According to r2SCAN+D3(BJ), ordered Hf0.5Zr0.5S1.5Te0.5 in P3m1 has a lattice constant a of 3.712 Å and a lattice constant c of 12.28 Å. At the optB88-vdW level, a (0001)-cut slab of Zr3Al (t ≈ 10 Å, outermost Zr atoms replaced with Na) shows a work function of 3.39 eV. According to PBE, neutral Li_i in ordered In0.5Al1.5O3 in R3 (40-atom supercell, referenced to the pure elements) has a formation energy of 0.95 eV. According to r2SCANh+D4, In16O23N in P1 has a calculated widest gap near the Fermi level of 1.946 eV, a calculated gap between filled and empty levels of 1.946 eV and a largest spin moment on one atom of 0.693 μB. According to MACE-MPA-0 (machine-learned potential), ordered TiSi0.5Ge0.5 in C2/m (remark: doubtful) has a formation energy of -0.49 eV per atom. At the PBE+D3 level, the (10-10) surface plane of 2H-SiC in P6_3mc (H-capped slab of thickness 5.4 Å) (remark: doubtful: it includes the strain energy of another functional's geometry) shows a surface energy relative to the bulk and H2 molecules of 0.092 J/m². According to HSE06@PBE, the (10-11) surface plane of ilmenite LiNbO3 (4.3 Å thick) has a calculated smallest direct gap of 5.161 eV. When bulk LiNbO3 (R3c) is measured, the smallest direct gap is 4.12 eV (optical absorption). According to PW91, the (100) surface plane of ordered Ge0.5Si0.5O2 in Cmmm (12.3 Å thick) has a calculated band gap of 2.57 eV. At the r2SCAN level, neutral Ir_Ca in cubic Laves phase CaIr2 (supercell of 24 atoms, under calcium-rich conditions) (remark: doubtful: it includes the strain energy of another functional's geometry) shows a formation energy of 4.47 eV. At the PBEsol level, Pb_Sb (site 2 of 4) in ordered Sb2S1.5Te1.5 in P1 (1/12 substitution) shows a lattice constant a of 4.075 Å, a lattice constant b of 6.991 Å, a lattice constant c of 10.23 Å, a mean distance from the doped site to its 6 nearest neighbours of 3.055 Å and a change in volume per atom of 1.156 %. According to PBEsol, TiCrN2 in P4/mmm has a density of states within about 0.4 eV of the Fermi level of 0.467 states/eV per atom, a spin polarisation near the Fermi level of 15.28 % and a largest spin moment on one atom of 2.288 μB. According to PBE, the (10-10) surface of wurtzite LiBr in P63mc (10.7 Å film) (remark: doubtful: it includes the strain energy of another functional's geometry) has a surface energy of 0.17 J/m². At the SevenNet-l3i5+D3(BJ) (machine-learned potential) level, neutral In_K in KInS2 in R-3m (28-atom supercell, referenced to the pure elements) shows a formation energy of 2.07 eV. At the PBEsol level, the (111) surface plane of Cu2O in Pn-3m (4.9 Å thick) shows a mean distance to the nearest neighbour of 1.823 Å, a distance between the film's outermost nuclei of 3.932 Å and a shortest distance between two atoms of 1.803 Å. According to rSCAN, the (11-20) surface plane of wurtzite HgS in P6_3mc (4.2 Å thick) (remark: doubtful: it includes the strain energy of another functional's geometry) has a surface energy of 0.17 J/m². At the LDA level, neutral Va_B in Fe3CoB2 in Fmm2 (+1.6% biaxial strain in the (010) plane ({110} in the parent tetragonal cell), 24-atom supercell, referenced to the pure elements) shows a formation energy of 1.86 eV. At the MACE-MPA-0 (machine-learned potential) level, a neutral Zr-on-Ba antisite in Ba2ZrNbO6 in Fm-3m (30-atom cell, from the pure elements) shows a formation energy of 3.18 eV. At the rev-vdW-DF2 level, Nb4C3N in P-6m2 shows a density of states within about 0.4 eV of the Fermi level of 0.644 states/eV per atom. According to PBEsol, GeSi2N4 in Pm has a mean distance from Si to its 4 nearest neighbours of 1.747 Å. At the PBE level, neutral Cu_i in ordered Sn0.375Si0.125Ge0.5 in P-43m (32 atoms/cell) shows a density of states within about 0.4 eV of the Fermi level of 0.150 states/eV per atom. According to SevenNet-0 (machine-learned potential), Mg4Zn3O7 in R3m has an elastic constant C44 of 58.33 GPa and a Poisson's ratio (Hill average) of 0.302. At the PET-OMAD-S (machine-learned potential) level, Al substituting for Sn in SnSi3Ge4 in R3m (1 in 4) shows a substitution energy of -0.19 eV. According to PBE, the (100) surface plane of FeCoPd in I4mm (5.6 Å thick) has a magnetic moment of 1.73 μB per atom. According to SevenNet-0 (machine-learned potential), the (110) surface plane of CoNiSi2 in P4/mmm (5.9 Å thick) has a surface energy of 0.49 J/m².